DFT results

Formula  Symmetry  System  Functional  Remark  Result  expt.
Ga3ScAl2N6  P31m  (10-10) surface, 9.8 Å film  GGA-PBE  -  surface energy per unit area 1.86 J/m²  -
Zintl phase sodium thallide  -  (001) facet, 9.6-Å-thick slab  GGA-PBEsol  -  E_vac − EF 2.91 eV  -
ordered In₀.₅Ga₀.₅P  R3m, rhombohedral  substitutional germanium impurity at the phosphorus site (Ge_P) (next to 1 Ga and 3 In), 6.25% Ge-doped  r2SCAN+D3(BJ)  doubtful: the moment doesn't fit the electron count, so bands are partly filled on this k-mesh  total spin magnetic moment of the cell 0.556 μ_B; largest atomic spin magnetic moment 0.125 μ_B  -
ordered W₀.₅Mo₀.₅Si₂  Cmme, orthorhombic  neutral molybdenum antisite on the tungsten site (Mo_W), 36-site supercell  GGA-PBE  -  electronic density of states near the Fermi level (within about 0.4 eV) 0.118 states/eV per atom  -
Al₃Rh  P-6m2, hexagonal  (11-20) facet, 8.7-Å-thick slab  GGA-PBEsol  -  computed electronic band gap 0.00 eV  -
ordered Cd₀.₅Zn₀.₃₇₅Hg₀.₁₂₅Se  Cm, monoclinic  -  GGA-PBE  -  ΔHf -0.59 eV/atom  -
ordered Sn₀.₅Si₀.₂₅Ge₀.₂₅  Imm2, orthorhombic  -  r²SCAN  doubtful: it includes the strain energy of another functional's geometry  SnGe–SnSi mixing energy (Imm2 endmembers as reference) 2.121 meV/atom  -
CdHg₅Te₆  P1, triclinic  neutral mercury vacancy (V_Hg) (site 1 of 3), 24-site supercell  GGA-PBEsol  -  average outward relaxation of the first-neighbor shell around the defect -0.224 Å; greatest distance moved by any host atom 0.855 Å  -
Ag₃AsO₄ (silver arsenate)  P-43n, cubic  -  GGA-PBE  -  lattice constant a 6.242 Å; calculated density 6.316 g cm⁻³; average nearest-neighbour interatomic distance 1.994 Å; avg. distance from As to its 4 NNs 1.748 Å  a = 6.132 Å (H2_1, 90 K, diffraction), density 6.657 g/cm³ (298 K)
Bi₂PbTe₄  R3m, rhombohedral  2D sheet, 1-layer  r²SCAN  doubtful: it includes the strain energy of another functional's geometry  ΔHf -0.29 eV/atom  -
HfSnGeSi3N8  Pm  -  PET-MAD-S 1.6+D3(BJ) (machine-learned potential)  -  volume per atom 12.4 Å³/atom  -
Co₂Pd₄Si₃  Amm2, orthorhombic  (010) facet, 15.5-Å-thick slab  GGA-PBE  -  magnetization M 0.13 μ_B/atom  -
AgCuNiSn  -  (110) film, about 9 Å thick  GGA-PBEsol  -  E_vac − EF 4.46 eV  -
NbW₃  Cmmm, orthorhombic  (010) facet, 9.0-Å-thick slab  GGA-PBEsol  -  E_vac − EF 4.77 eV  -
ordered GeTe₀.₅S₀.₅  -  2D sheet  PBE0@PBE  -  computed electronic band gap 2.08 eV  -
BN  P-6m2  neutral N vacancy (site 1 of 2), 36-atom cell  r2SCAN+rVV10  -  average outward relaxation of the first-neighbor shell around the defect -0.076 Å; greatest distance moved by any host atom 0.076 Å  -
stannite-type CZTS  -  substitutional gallium impurity at the tin site (Ga_Sn), site fraction 1/4  r²SCAN  -  computed maximum bandgap in the neighbourhood of the Fermi energy 0.534 eV; computed E_gap (HOMO-LUMO) 0.000 eV  -
BaSSe  Cc, monoclinic  (010) facet, 9.9-Å-thick slab  PBE0@PBE  -  conduction band minimum below the vacuum level 2.44 eV  -
MoSeTe  C2/m, monoclinic  2D sheet, 1-layer  rev-vdW-DF2  -  ionization potential 5.22 eV  -
WMoSSe3  P3m1  Sb substituting for Se (site 2 of 3), 1 in 12  optB88-vdW  doubtful: it includes the strain energy of another functional's geometry  substitution energy 2.27 eV  -
CsP₂S₆Tl  Imm2, orthorhombic  (100) facet, 10.6-Å-thick slab  GGA-PBEsol  -  average nearest-neighbour interatomic distance 2.284 Å; z_max − z_min of the slab's atomic positions 10.24 Å; minimum nearest-neighbour distance 1.967 Å  -
KLaO₆Ti₂  P4/mmm, tetragonal  substitutional barium impurity at the lanthanum site (Ba_La), site fraction 1/4  HSEsol  -  computed maximum bandgap in the neighbourhood of the Fermi energy 3.209 eV; computed E_gap (HOMO-LUMO) 0.000 eV  -
TiIrO4  Cmmm  -  RPBE  -  electronic density of states near the Fermi level (within about 0.2 eV) 0.366 states/eV per atom  -
3R-MoSSe  R3m, rhombohedral  -  DFT-LDA  doubtful: it includes the strain energy of another functional's geometry  ΔHf -0.90 eV/atom  -
BiSbSeTe2  C2/m  sheet, 1 layer  HSE  -  ionization potential 5.45 eV  -
Ag₃V  Pm-3m, cubic  -  GGA-PBE  -  c11 111.2 GPa; c12 85.11 GPa; c44 46.48 GPa; Poisson's ratio from the Hill-averaged bulk and shear moduli 0.364; aggregate compressional wave velocity VP 3.856 km/s; isotropic aggregate VS 1.783 km/s  -
PbSe₂Ta  P-6m2, hexagonal  (11-20) facet, 8.5-Å-thick slab  r2SCAN+rVV10  doubtful  electronic density of states near the Fermi level (within about 0.2 eV) 0.434 states/eV per atom  -
3C-SiC  F-43m  -  GGA-PBEsol  -  volume per atom 10.4 Å³/atom  volume 10.35 Å³/atom (diffraction)
magnesite (MgCO3)  R-3c  -  HSE06@PBE  -  computed maximum bandgap in the neighbourhood of the Fermi energy 7.247 eV; computed E_gap (HOMO-LUMO) 7.247 eV  -
Be₃O₄Zn  Amm2, orthorhombic  substitutional nitrogen impurity at the oxygen site (N_O) (next to 4 Be), site fraction 1/16  PBE0@PBE  -  computed E_gap (HOMO-LUMO) 3.414 eV; total spin magnetic moment of the cell 1 μ_B; largest atomic spin magnetic moment 0.258 μ_B  -
SSeZr  P-6m2, hexagonal  substitutional iodine impurity at the selenium site (I_Se), site fraction 1/8  PBE+D3(BJ)  -  electronic density of states near the Fermi level (within about 0.4 eV) 0.311 states/eV per atom  -
cinnabar HgTe  P3121  I substituting for Te, 1 in 12  GGA-PBEsol  -  lattice constant a 4.480 Å; cell parameter along the c axis 10.36 Å; average nearest-neighbor distance at the 4-coordinate dopant site 3.189 Å; volume change per atom 0.117 %  -